First-principles data

compound, symmetry, system, functional, remark, result, experimental value
CsBiGeS4, "P2_1/c, No. 14", lattice parameters and atomic positions from r2SCAN+rVV10, HSE06 with spin-orbit coupling, -, theoretical Eg^dir 2.36 eV, -
zirconium dodecaboride, "Fm-3m, No. 225", -, r2SCANh, -, shear modulus (isotropic average) 216 GPa; isotropic Young's modulus 501 GPa; ν_iso 0.157; C11 448 GPa; C12 141 GPa; C13 141 GPa, "C11 443 GPa (low-temperature measurement), C12 129 GPa (low-temperature measurement)"
double perovskite Sr2YbNbO6, -, -, r2SCAN0, in its own antiferromagnetic order, net magnetic moment μ 0.00 μ_B/atom, -
D03 Fe3Ga, -, -, RPBE, from a calculation that gave no moduli, C11 104 GPa; C12 142 GPa; C13 142 GPa; C33 104 GPa; C44 110 GPa; C66 110 GPa, -
NbS2Cl2, "C2/m, No. 12", -, r2SCANh, -, V/N 23.0 Å³ per atom, volume 21.90 Å³/atom (diffraction)
sodium chlorate, "P2_13, No. 198", -, DFT (r2SCAN), -, V/N 13.9 Å³ per atom, volume 14.24 Å³/atom (diffraction)
filled skutterudite PrRu4P12, -, -, BEEF-vdW, 4f moments left out, net magnetic moment μ 0.00 μ_B/atom, -
zinc bromide, "I4_1/acd, No. 142", -, RPBE, it relaxed far from the starting structure, heat of formation -0.95 eV per atom, "formation enthalpy -328.7 kJ/mol, or -1.136 eV/atom (298 K)"
cubic Laves phase lanthanum dialuminide, -, -, rev-vdW-DF2, -, C33 142 GPa; C44 41.1 GPa; C66 41.1 GPa, -
brannerite-type MgV2O6, C2/m, -, revTPSS, -, V/N 11.1 Å³ per atom, volume 11.28 Å³/atom (diffraction)
Cs2In2(Te4O10)(TeO3)2, "P-1, No. 2", -, DFT (r2SCAN), -, atomisation energy per atom 3.90 eV per atom, -
Ga4SnS7, "Pc, No. 7", r2SCAN-optimized structure, PBE0, -, theoretical Eg^dir 4.14 eV, band gap 3.1 eV (monoclinic)
PdCrO2, R-3m, -, revPBE, -, heat of formation -1.26 eV per atom, -
TlAgTe2, I-4m2, -, B3LYP, -, theoretical band gap 0.00 eV, TlAgTe2 (phase not stated): band gap 0.6 eV
Ba2CuTeO6, "C2/m, No. 12", -, DFT (PBE), it relaxed far from the starting structure, heat of formation -1.77 eV per atom, -
spinel cadmium indate, "Fd-3m, No. 227", -, rev-vdW-DF2, -, V/N 14.1 Å³ per atom, volume 13.75 Å³/atom (diffraction)
lead(II) oxide, "P4/nmm, No. 129", -, HSEsol, -, V/N 20.2 Å³ per atom, "volume 19.64 Å³/atom (2 K, diffraction)"
Gd(NO3)(OH)2, "P2_1, No. 4", -, r2SCAN+D4, -, spin moment at the Gd site 6.89 μ_B, -
CeAl2, Fd-3m, -, r2SCAN+D4, -, heat of formation -0.51 eV per atom, "formation enthalpy -150 kJ/mol (give or take 0.021, at 300 K, by direct isoperibol calorimetry)"
monticellite (calcium magnesium orthosilicate), -, -, PBE0, -, incompressibility 108 GPa, "bulk modulus 113 GPa (monticellite, single crystal, pressure derivative assumed 4, static compression XRD)"
rutile SnO2, P42/mnm, -, revPBE, the highest of several in any direction, zone-centre longitudinal optic mode frequency 666 cm-1, -
Cs2Sb, Pnma, -, rVV10, -, a 16.195 Å; b-axis lattice constant 6.372 Å; unit cell dimension c 11.248 Å, "a = 15.985, b = 6.319, c = 10.995 Å (diffraction, on the paper's own axes)"
cadmium chloride, "R-3m, No. 166", -, B3LYP, it relaxed far from the starting structure; the highest of several in any direction, zone-centre longitudinal optic mode frequency 222 cm-1, -
GdCd4O(BO3)3, "Cm, No. 8", -, HSE06+D3, in its own antiferromagnetic order, net magnetic moment μ 0.00 μ_B/atom, -
tetragonal scheelite bismuth vanadate, -, -, DFT (PBE), -, a 5.167 Å; unit cell dimension c 11.778 Å, "a = 5.147, c = 11.722 Å (tetragonal scheelite type)"
Ag2MoI4O14, "C2/c, No. 15", r2SCAN-optimized structure, LC-ωPBE, -, theoretical band gap 8.42 eV, -
platinum diselenide, "P-3m1, No. 164", -, DFT (r2SCAN), -, V/N 23.2 Å³ per atom, volume 20.18 Å³/atom (diffraction)
diplatinum silicide, "I4/mmm, No. 139", -, "BEEF-vdW, with its ensemble's spread", -, heat of formation -0.66 eV per atom, "formation enthalpy -190 kJ/mol (298.15 K, calorimetry)"
Ba3P3O10Cl, "Pca2_1, No. 29", -, DFT (LDA), -, theoretical band gap 5.42 eV, -
BaEr2ZnO5, "Pnma, No. 62", -, hybrid DFT (HSE06), 4f levels left out, theoretical Eg^dir 4.72 eV, -
Ti2AlC MAX phase, P63/mmc, -, optB86b-vdW, -, shear modulus (isotropic average) 117 GPa; isotropic Young's modulus 275 GPa; ν_iso 0.178; C11 310 GPa; C12 63.9 GPa; C13 63.8 GPa, "shear modulus 119 GPa (MAX phase, hexagonal), Young's modulus 270 GPa (ceramic), Poisson's ratio 0.169 (300 K, resonant ultrasound spectroscopy)"
Ag2In2GeSe6, "Cc, No. 9", -, PBE0, -, V/N 27.2 Å³ per atom, volume 25.76 Å³/atom (diffraction)